Computed values

LaSeH (P-6m2) by WC → elastic constant C13 38.36 GPa, elastic constant C33 155.1 GPa, elastic constant C44 50.74 GPa, median energy of the optical transitions 4.960 eV, Poisson's ratio (Hill average) 0.231, longitudinal speed of sound in a polycrystal 4.858 km/s
mercurous azide (P2_1/c), 1 GPa by r2SCAN+D3(BJ) → electron effective mass 1.42 m_e
Hf3InN (Pm-3m) by MN15-L → reflectance at 589 nm 41.72 %, refractive index at 589 nm 3.825, extinction coefficient at 589 nm 1.724, refractive index at 193 nm 1.698, extinction coefficient at 193 nm 1.885
SnGeSTe (Pm), under uniaxial strain of +1.5% in the [010] direction by PBEsol → hole mass (harmonic mean over directions) 0.242 m_e
ScZr2Au3Al3 (Amm2), (001)-plane biaxial strain: +1% by r2SCAN → density of states within about 0.2 eV of the Fermi level 0.391 states/eV per atom, energy relative to the unstrained cell 2.549 meV/atom, mean in-plane stress, positive in tension 2.103 GPa
manganese monosulfide (Fm-3m) by PBEsol (remark: not the ground state) → density 4.736 g/cm³, mean distance to the nearest neighbour 2.480 Å, lattice constant a 4.960 Å, mean distance from the Mn site to its 6 nearest neighbours 2.480 Å [experimental value: density 4 g/cm³ (α, cubic, 298 K), a = 5.21 Å (NaCl type (B1), 299 K)]
Al2PSb (I-42d) by HSE06 → lattice constant a 5.820 Å, lattice constant c 11.55 Å, density 3.509 g/cm³, mean distance to the nearest neighbour 2.456 Å, shortest distance from P to its first shell of neighbours 2.392 Å, longest distance from P to its first shell of neighbours 2.392 Å
TiAg (P4/mmm) by HSE06 → formation energy 0.21 eV/atom [experimental value: TiAg (P4/nmm): formation enthalpy -0.01658 eV/atom (powder, direct synthesis calorimetry)]
Cu3AsSe4 (Pc) by PBEsol → volume 20.3 Å³/atom
Ba2LuBiO6 (R-3) by HSE06 → calculated band gap 3.53 eV
Mo4Cu3 (Fmmm), under uniaxial strain of +3.6% in the [001] direction, other dimensions fixed by PET-OMAD-S (machine-learned potential) → energy relative to the unstrained cell 15.43 meV/atom, uniaxial stress, positive in tension 9.692 GPa
Sc3Ni4Zn2 (C2/m) by r2SCAN → bulk modulus 116 GPa